DFT results

AuAg2SiSe4 (I-42m)
functional: DFT-r2SCAN
a: 5.834 Å
lattice parameter c: 11.68 Å

Sr<sub>2</sub>LaMn<sub>2</sub>O<sub>7</sub> (I4mm)
functional: DFT-r2SCAN
a: 3.861 Å
lattice parameter c: 20.03 Å

In<sub>2</sub>Ga<sub>4</sub>P<sub>3</sub>As<sub>3</sub> (P1)
functional: DFT-r2SCAN
a: 4.013 Å
b lattice parameter: 6.636 Å
lattice parameter c: 10.68 Å

Na<sub>2</sub>GeS<sub>3</sub> (P2<sub>1</sub>/c), Te<sub>S</sub> defect (5-fold site), 1-in-12 replacement
functional: DFT-HSE06
a: 7.052 Å
b lattice parameter: 15.67 Å
lattice parameter c: 5.872 Å
⟨d<sub>NN</sub>⟩ at the dopant site: 2.515 Å
ΔV/V (per-atom volumes): 3.805 %

Au<sub>2</sub>ZnAt<sub>4</sub> (P-42m), Mg<sub>Au</sub> defect, 1-in-8 replacement
functional: DFT-PBEsol
a: 6.489 Å
lattice parameter c: 6.136 Å
mean dopant–neighbour distance over the 4 closest atoms: 2.868 Å
ΔV/V (per-atom volumes): 2.038 %

SnS (P2<sub>1</sub>/m), Se<sub>S</sub> defect, 1-in-16 replacement
functional: r2SCAN+rVV10
a: 4.268 Å
b lattice parameter: 4.024 Å
lattice parameter c: 5.985 Å
mean dopant–neighbour distance over the 3 closest atoms: 2.795 Å
ΔV/V (per-atom volumes): 0.735 %

Zr<sub>5</sub>TaSb<sub>2</sub> (C2/c), As<sub>Sb</sub> defect, 1-in-8 replacement
functional: DFT-r2SCAN
a: 12.53 Å
b lattice parameter: 11.19 Å
lattice parameter c: 5.647 Å
mean dopant–neighbour distance over the 10 closest atoms: 3.043 Å
ΔV/V (per-atom volumes): -1.114 %

FrRbMnF<sub>6</sub> (F-43m)
functional: DFT-r2SCAN
a: 8.880 Å

Ba3SnO (Imma), N substituting for O, 1 in 6
functional: DFT-r2SCAN
a: 7.738 Å
b lattice parameter: 10.96 Å
lattice parameter c: 7.769 Å
mean dopant–neighbour distance over the 6 closest atoms: 2.705 Å
ΔV/V (per-atom volumes): 0.674 %

BaPd<sub>3</sub>Ge (Imma), Si<sub>Ge</sub> defect, 1-in-6 replacement
functional: DFT-r2SCAN
a: 5.787 Å
b lattice parameter: 9.382 Å
lattice parameter c: 7.977 Å
mean dopant–neighbour distance over the 6 closest atoms: 2.432 Å
ΔV/V (per-atom volumes): -0.616 %

GaS (R-3m)
functional: r2SCAN+D3(BJ)
a: 3.586 Å
lattice parameter c: 23.21 Å
experimental value: a = 3.605, c = 23.45 Å (3-layer polytype, powder X-ray diffraction)

NaLiZnO<sub>2</sub> (P3m1), Mg<sub>Na</sub> defect, 1-in-9 replacement
functional: DFT-r2SCAN
a: 3.286 Å
lattice parameter c: 5.712 Å
mean dopant–neighbour distance over the 9 closest atoms: 2.377 Å
ΔV/V (per-atom volumes): -0.139 %

chalcopyrite CdGeP<sub>2</sub>
functional: DFT-HSE06
a: 5.762 Å
lattice parameter c: 10.84 Å
experimental value: a = 5.741, c = 10.775 Å

6R-TaSe<sub>2</sub>
functional: r2SCAN+D3(BJ)
a: 3.465 Å
lattice parameter c: 37.88 Å
experimental value: a = 3.456 Å (6R)

Mg4Pb8Se11I (P-3m1)
functional: DFT-r2SCAN
a: 8.351 Å
lattice parameter c: 10.76 Å

LiSb<sub>3</sub>O<sub>8</sub> (P2<sub>1</sub>/c), Pd<sub>Li</sub> defect, 1-in-4 replacement
functional: DFT-r2SCAN
a: 5.670 Å
b lattice parameter: 4.752 Å
lattice parameter c: 10.44 Å
mean dopant–neighbour distance over the 6 closest atoms: 2.172 Å
ΔV/V (per-atom volumes): 2.789 %

CdHg<sub>2</sub>ZnS<sub>4</sub> (R3m), Ga<sub>Zn</sub> defect, 1-in-4 replacement
functional: DFT-r2SCAN
a: 4.100 Å
lattice parameter c: 40.47 Å
mean dopant–neighbour distance over the 4 closest atoms: 2.399 Å
ΔV/V (per-atom volumes): 1.287 %

In<sub>3</sub>Al<sub>2</sub>AsSb<sub>4</sub> (I-4m2)
functional: DFT-r2SCAN
a: 4.451 Å
lattice parameter c: 31.56 Å

SnPtO4, sheet
functional: DFT-HSE06
a: 3.142 Å
b lattice parameter: 5.428 Å
vertical height h between the lowest and highest atoms: 1.935 Å

Co<sub>5</sub>Te<sub>6</sub> (R-3)
functional: DFT-r2SCAN
a: 6.661 Å
lattice parameter c: 16.10 Å
volumetric mass density: 8.539 g/cc
mean nearest-neighbor separation: 2.559 Å
smallest interatomic separation: 2.549 Å

ZrPtSi<sub>2</sub> (Cmcm), As<sub>Si</sub> defect (3-fold site), 1-in-36 replacement
functional: DFT-r2SCAN
a: 3.763 Å
b lattice parameter: 17.83 Å
lattice parameter c: 3.929 Å
mean dopant–neighbour distance over the 3 closest atoms: 2.433 Å
ΔV/V (per-atom volumes): 0.285 %

LaRhGe<sub>2</sub> (Cmcm)
functional: DFT-r2SCAN
a: 4.400 Å
b lattice parameter: 17.28 Å
lattice parameter c: 4.351 Å
volumetric mass density: 7.769 g/cc
mean nearest-neighbor separation: 2.646 Å
smallest interatomic separation: 2.413 Å

Hf<sub>2</sub>S (P6<sub>3</sub>/mmc), substitutional vanadium on the Hf site, 1-in-16 replacement
functional: DFT-r2SCAN
a: 3.365 Å
lattice parameter c: 11.72 Å
mean dopant–neighbour distance over the 3 closest atoms: 2.511 Å
ΔV/V (per-atom volumes): -1.148 %

W<sub>6</sub>Fe<sub>7</sub> mu phase
functional: DFT-PBEsol
remark: doubtful
a: 4.693 Å
lattice parameter c: 25.63 Å
volumetric mass density: 15.22 g/cc
mean nearest-neighbor separation: 2.462 Å
smallest interatomic separation: 2.329 Å
experimental value: a = 4.76 Å (hR13, hexagonal axes)